{"formula": "orthorhombic Ti2VO5", "sg": "Cmcm", "xc": "r²SCAN", "net magnetic moment μ [Bohr magnetons per atom]": 0.38}
{"formula": "orthorhombic TiFeH2", "sg": "Cmmm", "case": "initial symmetry P2/m", "xc": "r²SCAN", "remark": "not the ground state", "net magnetic moment μ [Bohr magnetons per atom]": 0.35}
{"formula": "monoclinic NaFeO2", "sg": "C2/m", "case": "+2% biaxial strain in (001), no Poisson relaxation", "lab value": "unstrained NaFeO2 (R-3m): saturation moment per atom = 1.25 μB (in a saturating field, pulsed-field magnetization to 25 T)", "xc": "GGA-PBEsol", "net magnetic moment μ [Bohr magnetons per atom]": 0.00}
{"formula": "tetragonal Tl2MnGeTe4", "sg": "I-42m", "xc": "GGA-PBE", "net magnetic moment μ [Bohr magnetons per atom]": 0.00}
{"formula": "CrI3", "case": "2D sheet, biaxial in-plane strain ε = +1.5%", "xc": "GGA-PBEsol", "net magnetic moment μ [Bohr magnetons per atom]": 0.75}
{"formula": "cubic GdIn", "sg": "Pm-3m", "case": "fixed CaIn cell", "xc": "r²SCAN", "net magnetic moment μ [Bohr magnetons per atom]": 3.73}
{"formula": "NaNiSn3O8", "sg": "Cm", "xc": "PBE+U", "net magnetic moment μ [Bohr magnetons per atom]": 0.08}
{"formula": "Ruddlesden-Popper Sr2MnO4", "xc": "r²SCAN", "remark": "not the ground state", "net magnetic moment μ [Bohr magnetons per atom]": 0.43}
{"formula": "tetragonal Pb2CoZnO4", "sg": "P4/mmm", "xc": "GGA-PBEsol", "net magnetic moment μ [Bohr magnetons per atom]": 0.25}
{"formula": "hexagonal Y3TiO6", "sg": "P-62m", "case": "biaxial ε∥ = -1%, (0001) plane", "xc": "HSE03", "net magnetic moment μ [Bohr magnetons per atom]": 0.10}
{"formula": "tetragonal Na4IrO4", "sg": "I4/m", "case": "uniaxial [110] strain of -3.6%", "xc": "DFT-LDA", "net magnetic moment μ [Bohr magnetons per atom]": 0.33}
{"formula": "monoclinic K2NiGeO4", "sg": "Pc", "xc": "r²SCAN", "net magnetic moment μ [Bohr magnetons per atom]": 0.25}
{"formula": "NbV3O8", "sg": "Cmmm", "xc": "GGA-PBEsol", "net magnetic moment μ [Bohr magnetons per atom]": 0.33}
{"formula": "KVSe2", "sg": "R3m", "xc": "GGA-PBEsol", "net magnetic moment μ [Bohr magnetons per atom]": 0.50}
{"formula": "monoclinic Li4VF8", "sg": "P2", "xc": "r²SCAN", "net magnetic moment μ [Bohr magnetons per atom]": 0.08}
{"formula": "fcc Ni", "case": "ferromagnetic", "lab value": "Ni (Fm-3m): saturation moment per atom = 0.604 μB (extrapolated to 0 K)", "xc": "TPSS", "net magnetic moment μ [Bohr magnetons per atom]": 0.63}
{"formula": "IrCo", "sg": "R-3m", "xc": "r²SCAN", "net magnetic moment μ [Bohr magnetons per atom]": 0.00}
{"formula": "orthorhombic Ru7Co", "sg": "Pmmm", "xc": "vdW-DF-C09", "net magnetic moment μ [Bohr magnetons per atom]": 0.09}
{"formula": "MnGa4", "sg": "Im-3m", "case": "-1.2% biaxial strain in the (001) plane", "xc": "r²SCAN", "net magnetic moment μ [Bohr magnetons per atom]": 0.00}
{"formula": "rutile MnO2", "case": "biaxial ε∥ = -0.5%, (001) plane", "xc": "DFT-LDA", "net magnetic moment μ [Bohr magnetons per atom]": 0.00}
{"formula": "orthorhombic CoPd2Ni", "sg": "Pmm2", "xc": "r²SCAN", "net magnetic moment μ [Bohr magnetons per atom]": 0.86}
{"formula": "Co3PdB2", "sg": "Fmm2", "case": "+3% uniaxial strain along [001]", "xc": "r²SCAN", "net magnetic moment μ [Bohr magnetons per atom]": 0.72}
{"formula": "rhombohedral AgCrSe2", "sg": "R3m", "case": "ferromagnetic", "lab value": "AgCrSe2 (hexagonal delafossite-type, polar R3m): saturation moment per atom = 0.7 μB (single crystal, in a saturating field, pulsed-field magnetization)", "xc": "GGA-PBEsol", "net magnetic moment μ [Bohr magnetons per atom]": 0.75}
{"formula": "tetragonal FeMn2CSn", "sg": "P4/mmm", "case": "+3% [100] uniaxial strain, lateral dimensions fixed", "xc": "GGA-PBE", "net magnetic moment μ [Bohr magnetons per atom]": 0.80}